Within PET-OMAD-S (machine-learned potential), Cu$_{2}$C$_{3}$S$_{3}$ [P-1] is found to have a formation enthalpy of 0.05 eV per atom. Within TPSS, LiP$_{3}$O$_{8}$ [C2/m] is found to have a formation enthalpy of -2.05 eV per atom. K$_{2}$AlH$_{5}$ [P4/mmm] was studied in DSH, where its calculated band-gap energy equals 4.85 eV. Within DFT-HSE06, AlHf$_{2}$NbO$_{8}$ [I-4m2] ((001) plane strained biaxially by -0.8%) is found to have a calculated E$_{g}$ (direct) of 4.116 eV, a median optical transition energy of 10.34 eV, an energy difference ΔE with respect to the unstrained lattice of 2.071 meV per atom and an average in-plane normal stress (+ tensile, − compressive) of -3.204 GPa. CrAl$_{2}$ [Pnma] (ferromagnetic configuration) was studied in DFT-PBEsol, where its formation enthalpy equals -0.08 eV per atom. Cr$_{3}$WB$_{4}$ [Pc] was studied in DFT-PBEsol, where its atomic volume equals 8.7 Å³ per atom. Within DFT-r2SCAN, MnNiGe [P6$_{3}$/mmc] (parallel spins) (remark: doubtful) is found to have an atomic volume of 13.0 Å³ per atom. Within MEAM (force field), Fe$_{3}$Ni [P2/m] (+1% axial strain in the [100] direction) is found to have an energy difference ΔE with respect to the unstrained lattice of 1.024 meV per atom and a uniaxial stress (tension positive) of 2.782 GPa. Within r²SCAN+D3(BJ), C$_{6}$H$_{21}$BN$_{3}$P [Cc] is found to have an atomic volume of 7.9 Å³ per atom. Experiment gives it a volume of 8.66 Å³/atom (158 K, diffraction). Within DFT (LDA), Ba2Zn2PAsO [Cm] is found to have a CBM effective mass of 0.27 m0. Within DFT-r2SCAN, TiPdAu6 [C2/m] (+2% uniaxial strain along [100]) is found to have an average DOS within approximately ±0.2 eV of the Fermi level of 0.573 states/eV per atom, an energy difference ΔE with respect to the unstrained lattice of 1.627 meV per atom and a uniaxial stress (tension positive) of 1.431 GPa. Ga3NAs2 [I-4m2] (+1.6% biaxial strain in the (001) plane) was studied in PET-OMat-S+D3(BJ) (machine-learned potential), where its atomic volume equals 18.8 Å³ per atom.